## AlFeOsTi (space group F-43m), +3.6% biaxial strain in the (001) plane
DFT (r2SCAN) results
remark: doubtful: the cells may be in different spin or electronic states, so their differences needn't come from the stated change
electronic density of states near the Fermi level (within about 0.2 eV): 0.905 states/eV per atom
largest on-site spin moment: 2.234 μ_B
avg. in-plane stress (+ = tension): 4.429 GPa

## F6MgMn (space group Fm-3m), spins up-down-up-down
hybrid DFT (HSE06) results
remark: doubtful: the k-mesh, or the interpolation on it, may be too coarse
ΔE vs. the calculation with initially parallel spins: -3.290 meV per Mn atom

## FeSnAl (space group I4mm)
hybrid DFT (HSE06) results
largest on-site spin moment: 1.787 μ_B

## Co2Pt3Ni2 (space group I4mm), -1.2% uniaxial strain along [110]
hybrid DFT (HSE06) results
remark: doubtful: the cell isn't fully relaxed
volume: 13.5 A^3/atom

## stillwellite-type lead borophosphate
hybrid DFT (HSE06) results
onset energy of strong light absorption (abs. coeff. 10/μm): 6.425 eV
reflectance at 589 nm: 8.394 %
index of refraction n for 589 nm light: 1.816
absorption index k at 589 nm: 0.000
index of refraction n for 193 nm light: 2.397
absorption index k at 193 nm: 0.146

## Al3P2As (space group C2/c)
HSE03 results
electronic density of states near the Fermi level (within about 0.4 eV): 0.283 states/eV per atom

## AsF6IrO2 (space group Cmmm)
MS1 results
largest on-site spin moment: 1.267 μ_B

## As4La3P2Y3 (space group C2)
DFT (r2SCAN) results
electronic density of states near the Fermi level (within about 0.4 eV): 0.086 states/eV per atom

## Mg4Sc5Ni (space group P4/mmm), +2% uniaxial strain along [001], other dimensions held
r²SCAN+rVV10 results
electronic density of states near the Fermi level (within about 0.2 eV): 0.851 states/eV per atom
E(ε) − E(0): 1.913 meV per atom
stress along the uniaxial loading direction (positive for tension): 1.392 GPa

## CoFe6Ge (space group P4/mmm)
DFT-LDA results
net magnetization: 1.78 μ_B/atom

## niobium (Nb)
rev-vdW-DF2 results
volume: 17.9 A^3/atom
experimental value: volume = 18.56 Å³/atom (diffraction)

## LaAlP2O6 (space group R-3m), at 15 GPa
DFT (r2SCAN) results
volume: 10.5 A^3/atom

## CaCl6KSb (space group P312)
MS2 results
remark: doubtful
electron band mass: 1.31 m_0

## barium zirconate (BaZrO3) (space group P21/m)
DFT (r2SCAN) results
electron band mass: 0.57 m_0

## Fe2As2O7 (space group C2/m)
PBE+U results
volume: 12.8 A^3/atom

## CoPbRh2 (space group I4/mmm)
DFT (PBEsol) results
mass per unit volume: 13.14 g/cm³
mean nearest-neighbour distance: 2.724 angstrom
lattice constant a: 4.038 angstrom
length of lattice vector c: 7.313 angstrom
average nearest-neighbor distance at the 12-coordinate Pb site: 2.768 angstrom

## Ru5CuAl6 (space group Cmmm)
rev-vdW-DF2 results
electronic density of states near the Fermi level (within about 0.4 eV): 0.569 states/eV per atom

## S6Sn2W (space group C2/m)
rev-vdW-DF2 results
electronic density of states near the Fermi level (within about 0.2 eV): 0.528 states/eV per atom

## TaU2 (space group I4/mmm)
MACE-MPA-0 (machine-learned potential) results
volume: 19.7 A^3/atom

## CCl3F (space group Pnma)
HSE06+D3(BJ) results
remark: doubtful
harmonic average of the effective mass of holes over crystal directions: 4.385 m_0

## BaBi2 (space group P21/m)
DFT-LDA results
electronic density of states near the Fermi level (within about 0.2 eV): 0.254 states/eV per atom

## V2Pt2Se5Te3 (space group P3m1)
optB88-vdW results
spin polarization near the Fermi level: 64.14 %
largest on-site spin moment: 1.593 μ_B

## InNbRuSc (space group P4mm), +0.8% uniaxial strain along [100]
PET-OMat-S (machine-learned potential) results
volume: 19.1 A^3/atom

## AuHg2GaS4 (space group I-42m)
DFT (PBEsol) results
theoretical band gap: 0.00 eV

## zirconium dodecaboride (ZrB12) (space group Fm-3m)
PET-OMat-S (machine-learned potential) results
volume: 7.8 A^3/atom
experimental value: volume = 7.82 Å³/atom (293 K, diffraction)

## Na2SnTe4Zn (space group I-4)
DFT (PBEsol) results
remark: doubtful: it relaxed to a cell whose proportions differ from the given one's by over 8%
volume: 34.7 A^3/atom

## KHgN3O6 (space group R3)
DFT (r2SCAN) results
harmonic average of the effective mass of holes over crystal directions: 1.462 m_0
Hill shear modulus: 7.74 GPa
polycrystalline Young's modulus (Hill): 21.29 GPa
c11: 40.61 GPa
c12: 24.44 GPa

## InSe, sheet
DFT-LDA results
conduction band minimum below the vacuum level: 4.50 eV

## CoGdPbSi2 (space group Ama2)
PBEsol+DMFT results
maximum long-time d-shell magnetic moment in the paramagnetic phase: 0.071 μ_B
highest instantaneous on-site magnetic moment of the d electrons: 1.330 μ_B
quasiparticle mass enhancement 1/Z: 1.117

## L12 Fe3Ga, +0.75% uniaxial strain along [111]
WC results
electronic density of states near the Fermi level (within about 0.2 eV): 0.485 states/eV per atom
Fermi-surface average of v_F: 2.785 10⁵ m/s
spin polarization near the Fermi level: -26.25 %
largest on-site spin moment: 2.344 μ_B
experimental value: unstrained Fe3Ga (Fm-3m): ordered moment = 2.18 μB (for Fe, 298 K, site D)

## MgMn4Se2Te3 (space group I-4m2), spins alternating (110) planes
DFT (PBEsol) results
net magnetization: 0.00 μ_B/atom

## Br6CaNi (space group R-3)
DFT (PBEsol) results
volume: 26.2 A^3/atom